DFT results

Formula	Space group	Case	observed	Functional	Calculated band gap [eV]
double perovskite Ba2CdTeO6(110) surface	-	slab thickness = 5.9 Å	bulk Ba2CdTeO6 (I4/m): band gap 3.3 eV (powder, diffuse reflectance)	HISS+SOC	3.24
monoclinic Pb6SSe5	C2/m	-	-	r²SCANh	0.98
alpha-copper gallium oxide(10-10) surface	-	slab thickness = 5.1 Å	bulk CuGaO2 (R-3m): band gap 2.55 eV (powder, optical absorption)	r²SCAN+D4	0.00
tetragonal BeTl2GeTe4	I-42m	-	-	HSE06	0.90
SrCa3Al4O10	P1	-	-	N12	3.78
hexagonal BaCeN2(11-20) surface	P63/mmc	slab thickness = 9.1 Å	-	HSE06	0.98
Zr4N	-	(110) film, about 11 Å thick, with Sn for the outermost Zr	-	HSE06	0.00
orthorhombic MgHgS2(100) surface	Pna21	slab thickness = 14.2 Å	-	HSE06	2.54